HSE06 predicts that a (101) film of Nb4CrSi3 (about 9 Å thick) (remark: doubtful: this k-mesh is coarse for a metal) has a workfunction of 4.2 eV.
BEEF-vdW gives Sc replacing Zr in Zr3O (space group P6322, No. 182) (1-in-18 replacement) (remark: doubtful: it includes the strain energy of another functional's geometry) a substitution energy of -0.1 eV.
r²SCAN gives ZnBi2F8 (space group C2/m, No. 12) an enthalpy of formation of -2.6 eV atom⁻¹.
r²SCAN gives NbMo2Pt2Si6 (space group Cm, No. 8) a unit-cell parameter a of 8.851 Å, a b-axis length of 3.322 Å, a unit-cell parameter c of 11.14 Å, a density of 8.818 g/cm3, a mean nearest-neighbour distance of 2.502 Å and a cell angle beta (conventional cell) of 104.1 deg.
r2SCAN+D3(BJ)-ATM gives As replacing Te (6-fold site) in Rb2SnTe5 (space group Fmmm, No. 69) (1-in-20 replacement) a total spin magnetic moment of the cell of 1 Bohr magnetons and a maximum site-projected spin moment of 0.335 Bohr magnetons.
N12 predicts that a neutral Na vacancy (site 3 of 4) in Na4CoO4 (space group P-1) (36-atom cell, from the pure elements) (remark: not the ground state; doubtful: it includes the strain energy of another functional's geometry) has a defect formation energy of 2.3 eV.
r²SCAN gives a (110)-oriented L21 YAu2In surface (4.9 Å thick) (remark: doubtful) a near-Fermi-level density of states (DOS, window half-width ≈ 0.2 eV) of 0.648 states/eV per atom.
r²SCAN gives a (001) slab of NiCu3 (~13 Å slab cut parallel to {10-10} of the hexagonal parent structure, with Fe occupying the outermost Cu sites) a workfunction of 4.3 eV.
evGW0@r2SCAN gives Bi2Te3 (space group R3m, No. 160) a computed E_g of 0.7 eV. Experiment gives Bi2Te3 (R-3m) a band gap of 0.13 eV (298 K).
HSE06 predicts that Mn replacing Pd in NbPd2 (space group Immm, No. 71) (x_Mn = 25%) has a near-Fermi-level density of states (DOS, window half-width ≈ 0.4 eV) of 0.496 states/eV per atom, a spin polarization ratio near the Fermi energy of -10.59 %, a total spin magnetic moment of the cell of 3.824 Bohr magnetons and a maximum site-projected spin moment of 4.292 Bohr magnetons.
PBEsol gives MnCo4 (space group I4/m, No. 87) (remark: doubtful) an incompressibility of 202 GPa.
LDA predicts that YRhBi2 (space group P4/nmm) has a near-Fermi-level density of states (DOS, window half-width ≈ 0.4 eV) of 0.674 states/eV per atom.
mTASK gives a neutral H interstitial in SrSbAsO6 (space group P312, No. 149) (27-site supercell) a computed width of the largest electronic gap close to E_F of 3.040 eV and a computed highest occupied to lowest unoccupied eigenvalue gap of 1.367 eV.
LDA predicts that a (100)-oriented RhGeTe surface (space group Pbca, No. 61) (9.5 Å thick) (remark: doubtful: it includes the strain energy of another functional's geometry) has an E_surf of 1.3 J m-2.
HSEsol predicts that a (010)-oriented Ag3BrI2 surface (space group Imm2, No. 44) (13.5 Å thick) has a computed lowest direct bandgap of 2.621 eV.
r²SCAN gives a (110)-oriented WRhPt surface (space group I4mm, No. 107) (7.8 Å thick) a mean nearest-neighbour distance of 2.612 Å, a slab thickness between the outermost nuclei of 5.866 Å and a shortest nearest-neighbor distance of 2.542 Å.
HSE12s predicts that MnPSe4 (space group C2/m, No. 12) has a net magnetic moment μ of 0.5 μ_B/atom.
MACE-MPA-0+D3(BJ) (machine-learned potential) gives N replacing Se (site 1 of 7) in ZrSn3SSe7 (space group P1, No. 1) (1-in-14 replacement) a substitution energy of 1.1 eV.
EAM (force field) predicts that MoNi4 (space group C2/m, No. 12) has an average volume per atom of 12 A^3/atom. Experimentally, MoNi4 (I4/m) has a volume of 11.66 Å³/atom (diffraction).
LDA gives a neutral S vacancy (site 1 of 3) in a sheet of Bi5SbS3Te6 (30-atom cell) (remark: doubtful: the cells may differ in a second way, such as a distortion that only some of them made, so their differences needn't come from the stated change) an IP of 5.1 eV.
r2SCAN+D3(BJ) predicts that a two-dimensional structure of In4S2Se3Te (space group Pm, No. 6) (number of layers: 2) has a cleavage energy of 0.3 J m-2.
r2SCAN+D3(BJ) gives a two-dimensional structure of LuH2Br (space group R-3m, No. 166) (number of layers: 2) an IP of 4.9 eV.
r²SCAN predicts that Mo2GaC MAX phase (space group P63/mmc) has a unit-cell parameter a of 3.067 Å and a unit-cell parameter c of 13.03 Å. When it is measured, a = 3.01, c = 13.18 Å (MAX phase).
v2-sregTM gives a (100)-oriented MgPd7Sb2As2 surface (space group C2/m, No. 12) (8.1 Å thick) a near-Fermi-level density of states (DOS, window half-width ≈ 0.2 eV) of 0.389 states/eV per atom.